Simulation summary

With r2SCAN, we obtain for CsNiBr3 (cesium nickel bromide) (space group P6_3/mmc) a volume of 31 Å³ per atom. In experiments on CsNiBr3 (P63/mmc), the volume is 29.66 Å³/atom (100 K, diffraction).
Calculations on Na2CdS2 (space group Pccn) with r2SCAN yield a formation energy of -1.1 eV per atom.
Calculations on CsBeF3 (space group Pnma) with r2SCAN yield a theoretical band gap of 7.7 eV.
With r²SCAN+U+rVV10, we obtain for MnVO3(SO4) (space group P1) a volume of 13 Å³ per atom.
Calculations on K2Cd3Bi4 (space group Cmce) with r²SCAN+rVV10 yield a density of 7.54 g/cm³, an energy above competing phases of 82 meV/atom, a cohesive energy of 1.99 eV/atom and a states at Fermi level of 0.52 per eV per atom.
With r2SCAN, we obtain for FeBe3 (space group I4/mmm) a theoretical band gap of 0.0 eV.
Calculations on ErRuSn (space group Pnma) with PBE yield a bulk modulus of 107 GPa.
With r2SCAN, we obtain for Rb3Gd2O5 (space group Pm) a formation energy of -2.5 eV per atom.
Calculations on Ba3V2O8 (barium orthovanadate) (space group R-3m) with r2SCAN yield a density of 5.16 g/cm³, an energy above competing phases of -141 meV/atom and a cohesive energy of 6.08 eV/atom. As measured, it has a density of 5.14 g/cm³ (hexagonal, 298 K).
With r²SCAN+rVV10, we obtain for Ni(IO3)2 (space group P21) a formation energy of -0.6 eV per atom. In the lab, Ni(IO3)2 (phase not stated) shows a formation enthalpy of -124.5 kcal/mol, or -0.5999 eV/atom (298 K).
With r²SCAN+rVV10, we obtain for Li2MnCl4 (space group Cmmm) a density of 2.60 g/cm³ and a cohesive energy of 3.64 eV/atom.
With r2SCAN, we obtain for Fe5Co7Si8 (space group P-1) a formation energy of -0.4 eV per atom.
With r²SCAN+U, we obtain for BaFe2O4 (barium monoferrite) (space group P-62c) a formation energy of -2.1 eV per atom.
Calculations on W2Fe3Si (space group P63/mmc) with r2SCAN yield a theoretical band gap of 0.0 eV.
Calculations on Tm2SiI2 (space group R-3m) with optB86b-vdW yield a density of 6.69 g/cm³, an energy above competing phases of -33 meV/atom and a states at Fermi level of 0.11 per eV per atom.
Calculations on NaCaRh4 (space group F-43m) with r2SCAN yield a magnetic moment of 0.2 μB per atom.
With r²SCAN+rVV10, we obtain for K2V3O8 (space group P4bm) (remark: the magnetic order is undecided) a largest atomic moment of 0.61 μB, a magnetisation of 0.06 T and a lead of parallel spins over the best other order of 0.0 meV per magnetic atom. Experiment gives K2V3O8 (P4bm) an ordered moment of 0.72 μB (single crystal, for V, 1.6 K, single-crystal neutron diffraction).
Calculations on PbGeTe3 (space group P2_1/c) with r²SCAN+rVV10 yield a volume of 33 Å³ per atom.
With HSE06, we obtain for BaAl2TiO6 (space group C2/m) a theoretical band gap of 4.9 eV.
Calculations on BaZnOTe (space group P63mc) with HSEsol yield a volume of 25 Å³ per atom.
Calculations on LiTl2YCl6 (space group Fm-3m) with r²SCAN+rVV10 yield a formation energy of -2.0 eV per atom.
Calculations on LiTi2F6 (space group F222) with r²SCAN+U yield a density of 2.84 g/cm³ and an energy above competing phases of 121 meV/atom.
With r²SCAN+rVV10, we obtain for gudmundite (FeSbS) a volume of 16 Å³ per atom. As measured, it has a volume of 16.59 Å³/atom (diffraction).
Calculations on Y2O2(CN2) (space group P-3m1) with PBE yield a formation energy of -2.2 eV per atom.